- InTeI (R-3m): rev-vdW-DF2 cell volume per atom 39.7 Å3/atom; vs observed: InTeI (P21/c): volume 38.96 Å³/atom (diffraction)
- NbCuO3 (C2/m): r2SCAN ΔEf -2.14 eV per atom
- orthoferrite SmFeO3 (Pnma): a study of an altermagnet's splitting in HSE06 (with r2SCAN's k-mesh correction) (remark: from a coarse k-mesh) mean AM spin splitting at the HSE06 level 0.020 eV
- BiPbRh3Ba (P-6m2): r2SCAN cell volume per atom 22.4 Å3/atom
- TlLuZnTe3 (Cmcm): r2SCAN+rVV10 theoretical density 7.49 g/cc, decomposition energy (negative if stable) 17 meV per atom, E_coh per atom 3.62 eV per atom
- Mn3K2F12 (R-3m): r2SCAN+U ΔEf -2.83 eV per atom
- EuMg2NbN4 (Fmm2): r2SCAN calculated minimum direct band gap 0.23 eV
- Fe3Pb4O8 (Amm2): r2SCAN+U ΔEf -1.43 eV per atom
- PdSrB2O5 (P1): r2SCAN ΔEf -2.29 eV per atom
- Sc2Co3Si (P63/mmc): r2SCAN cell volume per atom 13.8 Å3/atom; vs observed: volume 13.96 Å³/atom (diffraction)
- Mn3K2O4 (Ibam): r2SCAN+rVV10 maximum magnetic moment on an individual atom 3.71 μ_B, Js 0.00 T, min(E_non-FM) − EFM -336 meV per magnetic atom
- TlMnS2 (C2/m): r2SCAN theoretical density 5.22 g/cc, E_coh per atom 3.48 eV per atom